Ba3Sc2O6 (I4/mmm, #139) was studied in HSE06 hybrid DFT, where its calculated least direct gap equals 3.41 eV and its calculated band gap with spin-orbit coupling equals 3.41 eV.
Sr3Ga4O9 (R32, #155) was studied in HSE06 hybrid DFT, where its calculated least direct gap equals 4.15 eV and its calculated band gap with spin-orbit coupling equals 4.08 eV.
Within HSE06 hybrid DFT, Li4PdCrO6 (C2, #5) is found to have a calculated least direct gap of 2.44 eV.
Y11OsF36 (P1, #1) was studied in HSE06 hybrid DFT, where its calculated least direct gap equals 3.89 eV.
Within HSE06 hybrid DFT, Ca3SnSe4 (R-3m) is found to have a calculated least direct gap of 2.06 eV.
Within HSE06 hybrid DFT, marcasite-type RuSb2 is found to have a calculated least direct gap of 0.90 eV and a calculated band gap with spin-orbit coupling of 0.52 eV. As measured, it has a smallest direct gap of 0.79 eV (orthorhombic marcasite-type, single crystal, along c, infrared reflectivity) and a band gap of 0.29 eV (marcasite, single crystal, electrical resistivity).
MgNb2O6 (P21/c, #14) was studied in HSE06 hybrid DFT, where its calculated least direct gap equals 4.21 eV. In the lab, MgNb2O6 (Pbcn) shows an optical gap of 4.2 eV (single crystal, 15 K, optical absorption edge).
K2CoCr4O14·2H2O (P-1) was studied in HSE06 hybrid DFT, where its calculated least direct gap equals 2.67 eV.
BaSb2S4 (P21/c, #14) was studied in HSE06 hybrid DFT, where its calculated least direct gap equals 2.31 eV and its calculated band gap with spin-orbit coupling equals 2.14 eV.
Within HSE06 hybrid DFT, K2Ti2O5 (C2/m) is found to have a calculated least direct gap of 5.06 eV.
Within HSE06 hybrid DFT, CdSc2O4 (Pnma, #62) is found to have a calculated least direct gap of 4.29 eV and a calculated band gap with spin-orbit coupling of 4.29 eV.
Mg2Ge3O8 (C2/m, #12) was studied in HSE06 hybrid DFT, where its calculated least direct gap equals 5.66 eV and its calculated band gap with spin-orbit coupling equals 5.38 eV.
TiSn2O4 (P42/mbc, #135) was studied in r2SCANh, where its calculated least direct gap equals 1.91 eV, its calculated band gap with spin-orbit coupling equals 1.86 eV, its density equals 5.42 g/cm³ and its energy above competing phases equals 38 meV/atom. Experiment gives TiSn2O4 (P42/mbc) an optical gap of 1.5 eV (roughly, the onset of the photovoltage, at an unstated temperature, by surface photovoltage spectroscopy, on a powder) and a band gap of 1.5 eV (powder, surface photovoltage spectroscopy).
Within HSE06+D3, Mg(AsF6)2 (P-4m2) is found to have a calculated least direct gap of 7.87 eV, a calculated band gap with spin-orbit coupling of 7.80 eV, a density of 3.23 g/cm³ and an energy above competing phases of 141 meV/atom.
CaMg3O4 (Pm-3m, #221) was studied in HSE06 hybrid DFT, where its calculated least direct gap equals 5.35 eV.
Within HSE06 hybrid DFT, K2Cd(SeO4)2·2H2O (P-1, #2) is found to have a calculated least direct gap of 5.33 eV.
In2MoO6 (P42/mnm, #136) was studied in HSE06 hybrid DFT, where its calculated least direct gap equals 2.40 eV and its density equals 6.37 g/cm³.
Within HSE06 hybrid DFT, La3GaO6 (Cmc21, #36) is found to have a calculated least direct gap of 5.62 eV and a calculated band gap with spin-orbit coupling of 5.47 eV.
Within HSE06 hybrid DFT, CaMn2F6 (P42/mnm, #136) is found to have a calculated least direct gap of 5.42 eV.
Within HSE06 hybrid DFT, BiScO4 (P2/c, #13) is found to have a calculated least direct gap of 2.65 eV and a calculated band gap with spin-orbit coupling of 2.67 eV.
Within HSE06 hybrid DFT, AgCd2InS4 (I-42m) is found to have a calculated least direct gap of 1.77 eV, a calculated band gap with spin-orbit coupling of 1.76 eV, a density of 4.76 g/cm³ and an energy above competing phases of 1 meV/atom.
Within HSE06 hybrid DFT, Ba3La4O9 (R3, #146) is found to have a calculated least direct gap of 4.37 eV.
Ba2CaMoO6 (Fm-3m) was studied in HSE06 hybrid DFT, where its calculated least direct gap equals 3.51 eV and its calculated band gap with spin-orbit coupling equals 3.45 eV.
LiBiSi2O6 (C2/c, #15) was studied in HSE06 hybrid DFT, where its calculated least direct gap equals 5.10 eV.